Computed values

Within Vashishta (force field), 21R-SiC (+4.5% shear strain between [0001] and [1-100]) is found to have an energy relative to the unstrained structure of 8.020 meV per atom and a shear stress τ of 5.440 GPa.

AuBiTe₂ (gold bismuth telluride) [P3m1] was studied in DFT-PBE, where its volumetric mass density equals 7.325 g/cm3, its avg. NN distance rNN equals 2.862 Å, its unit cell dimension a equals 4.688 Å, its c-axis lattice parameter equals 7.873 Å and its mean distance between the gold site and the 4 closest atoms equals 2.784 Å.

Within DFT (LDA), Ga₂AlAs₂Sb [Imm2] is found to have a heat of formation of -0.3 eV/atom.

the Cd-Pb compound Cd₇Pb [P4/mmm] was studied in DFT-PBEsol, where its cell volume per atom equals 22 Å3/atom.

Within rVV10, ordered W₀.₅Mo₀.₅S₂ [P-6m2] (on the lattice of WMoSe4) (remark: without LO-TO splitting) is found to have a highest phonon wavenumber at q = 0 (without LO–TO splitting) of 417 cm^-1.

ZrMoN₂ (zirconium molybdenum nitride) [P-3m1] was studied in DFT-PBE (remark: without LO-TO splitting), where its highest phonon wavenumber at q = 0 (without LO–TO splitting) equals 542 cm^-1.

Within mBJ, rutile-type MnF₂ is found to have a largest atomic spin magnetic moment of 5.800 μ_B. As measured, it has an ordered moment of 5 μB (rutile, for Mn).

Within DFT-HSE06, rutile-type FeF₂ is found to have a computed lowest direct band-gap energy E_dir of 3.773 eV and a largest atomic spin magnetic moment of 3.451 μ_B. Experiment gives it an ordered moment of 4.05 μB (for Fe, at a low temperature).

Rb₂SrPbBr₆ (rubidium strontium lead bromide) [P2₁/c] was studied in PBE0@PBE, where its computed energy band gap equals 4.1 eV.

Ni6MoSi6 [P6/mmm] was studied in PET-OMat-S (machine-learned potential), where its elastic stiffness constant C44 equals 108.8 GPa.

ordered W₀.₈Mo₀.₂N [P-6m2] was studied in DFT-PBEsol, where its cell volume per atom equals 10 Å3/atom.

Within DFT (LDA), Sc₂AlN₃ (scandium aluminum nitride) [P-3m1] is found to have a computed lowest direct band-gap energy E_dir of 1.762 eV.

B2 YAu [Pm-3m] (on the lattice of YZn) was studied in PET-OMAD-S (machine-learned potential), where its polycrystalline shear modulus in the Voigt-Reuss-Hill approximation equals 36.34 GPa, its Young's modulus E in the Hill approximation equals 97.03 GPa, its elastic stiffness constant C11 equals 137.5 GPa, its elastic stiffness constant C12 equals 78.39 GPa, its elastic stiffness constant C44 equals 41.70 GPa and its Poisson's ratio νH in the Hill approximation equals 0.335.

Within MACE-MPA-0 (machine-learned potential), ordered Hf₀.₅Zr₀.₅N [P4/mmm] is found to have a bulk modulus K of 267 GPa.

Within DFT-PBEsol, MgLa₂O₄ (magnesium lanthanum oxide) [I4/mmm] is found to have a CBM effective mass of 0.55 m_e.

ScCo₃B₂ (scandium cobalt boride) [P6/mmm] (+0.75% biaxial strain in the (11-20) plane) was studied in DFT-PBE, where its out-of-plane strain ε⊥ for the (11-20) orientation equals -0.501 %.

Within SevenNet-0 (machine-learned potential), Mn₅FeSi₂ (manganese iron silicide) [Amm2] (remark: doubtful: it relaxed to a cell whose proportions differ from the given one's by over 8%) is found to have a polycrystalline shear modulus in the Voigt-Reuss-Hill approximation of 44.06 GPa, a Young's modulus E in the Hill approximation of 122.8 GPa, a Poisson's ratio νH in the Hill approximation of 0.394, an aggregate compressional wave velocity VP of 5.913 km/s, an aggregate shear-wave velocity VS of 2.473 km/s and a Debye temperature ΘD from the average sound velocity of 372.9 K.

the Co-Ni-Al compound CoNi₂Al₆ [I4/mmm] was studied in PW91, where its heat of formation equals -0.4 eV/atom.

Within optB88-vdW, ordered Sn₁.₅Ge₀.₅SiN₄ [Pm] (-0.75% uniaxial strain along [010]) is found to have a CBM effective mass of 0.24 m_e.

Within vdW-DF, AlBN2 [P3m1] is found to have a hole effective mass mh* harmonically averaged over directions of 0.804 m_e.

Within DFT-PBEsol, LuFe₂B₂ (lutetium iron boride) [I4/mmm] is found to have a magnetic moment of 0.6 μB/atom.

Within DFT-r2SCAN, Mg2SnSiO6 [R3] (remark: doubtful) is found to have a hole effective mass mh* harmonically averaged over directions of 2.042 m_e.

CaLaAlO₄ (calcium lanthanum aluminum oxide) [I4mm] was studied in DFT-PBE, where its hole effective mass mh* harmonically averaged over directions equals 1.401 m_e.

the Au-Zn compound AuZn₃ [Pm-3m] was studied in PET-OMAD-S (machine-learned potential) (remark: without LO-TO splitting), where its highest phonon wavenumber at q = 0 (without LO–TO splitting) equals 185 cm^-1.

Within r²SCAN0, RbMg₄ScAs₄ (rubidium magnesium scandium arsenide) [P2/m] is found to have a computed lowest direct band-gap energy E_dir of 2.152 eV.

cubic CsPbCl₃ [Pm-3m] was studied in DFT (LDA), where its heat of formation equals -1.7 eV/atom.

Within DFT-PBE, ZrGeTe [P4/nmm] (on the lattice of ZrSnTe) is found to have a computed energy band gap of 0.0 eV. As measured, unstrained ZrGeTe (tetragonal ZrSiS-type (PbFCl-type), P4/nmm) has a band gap of 0 eV (metallic, no gap).

Fe₅CoS₆ (iron cobalt sulfide) [P-3m1] (on the lattice of Fe5CoSe6) was studied in DFT-PBEsol, where its DOS within ~0.4 eV of EF equals 1.232 states/eV per atom, its spin polarisation of the electronic states near the Fermi level equals -40.27 % and its largest atomic spin magnetic moment equals 2.904 μ_B.

Within DFT (LDA), GeBi2Sb2S7 [P-3m1] (remark: doubtful: it includes the strain energy of another functional's geometry) is found to have a heat of formation of -0.4 eV/atom.

paraelectric LiTaO₃ was studied in DFT-PBE, where its heat of formation equals -2.7 eV/atom. Experiment gives LiTaO3 (hexagonal, R3c) a formation enthalpy of -1419.2 kJ/mol (298 K).

Within PBE0@PBE, ordered Hf₀.₂₅Zr₀.₇₅O₂ [Amm2] (-3% biaxial strain in the (001) plane) is found to have a computed energy band gap of 7.1 eV.

Within PET-OMat-S (machine-learned potential), In2AgCu [P-6m2] is found to have a cell volume per atom of 20 Å3/atom.